First-principles data

Crystal; Symmetry; Case; Theory; Remark; Largest spin moment on one atom [μB]; experimental value
H4Na2NiO10Se2; P-1; -; r²SCAN; -; 1.710; -
GdS2; P2_1/c; -; PBEsol; -; 6.924; -
ilmenite-type Cl3MnNa; -; (10-11) facet, 10.8 Å film; HSE06; doubtful: the result may have an error that comes from the set-up or the analysis; 4.609; -
FeSiTi; P-62m; -; r²SCAN; -; 1.320; -
ordered Sn0.125Ge0.25Si0.625; P-42m; Bi replacing Sn, 1 in 4; r²SCAN; doubtful; 0.010; -
F6InMnV; P312; -; PBEsol; -; 4.322; -
FeNb2S6; C2/m; -; HSE06; -; 2.603; -
In2S2Se; -; Sb replacing Se in a sheet, 11.1% Sb; r²SCAN; -; 0.314; -
B2Ce2Pt5Rh; I4/mmm; -; r²SCAN; -; 0.571; -
Br3CsMn; P6_3/mmc; -; HISS; not the ground state; 4.693; ordered moment 3.5 μB (CsNiCl3 type, for Mn, 4.5 K)
hexagonal O3Pu2; -; -; HSE06; -; 4.241; ordered moment 0.6 μB (powder, for Pu, neutron diffraction below the Neel temperature of 19 K)
AcNaTe2; R-3m; neutral native Ac interstitial, 28-atom cell; HSE06; -; 0.248; -
FeLiO6Sn2; C2/c; -; HSE06; not the ground state; 4.152; -
MnSn2O2Cl2; C2/m; sheet, 2 layers; r²SCAN; not the ground state; 4.294; -
Br6CdV2; C2/m; atomically thin sheet, 1 layer; r2SCAN+D3(BJ); not the ground state; 2.709; -
LuO4V; C2/c; Ru replacing Lu, 1 in 4; PBEsol; doubtful: differences from other cells or methods may come from unequal k-meshes, smearings or other settings; 0.651; -
Cl6HgMnRb2; R-3; (11-20) facet, 10.9 Å film; HSE06; not the ground state; 4.535; -
NaHoS2; R-3m; -; vdW-DF-cx+U; not the ground state; 3.942; -
As4Ca3P2Sr3; P-62m; Si replacing P, 1 in 6; DSH; -; 0.130; -
ErH3O3; P6_3/m; -; TASK; not the ground state; 2.887; -
Br3NiRb; P6_3/mmc; -; r2SCAN+rVV10; not the ground state; 1.550; -
trirutile-type NiO6Ta2; -; -; rMS-RPBEl; -; 1.653; ordered moment 1.93 μB (tri-rutile, for Ni, 2 K, neutron powder diffraction)
CoHfO8Sr4; Cmmm; -; r2SCAN+rVV10; -; 0.853; -
BaN3W; P1; neutral Ba monovacancy (site 1 of 2), 30-atom cell; r2SCAN+rVV10; -; 0.224; -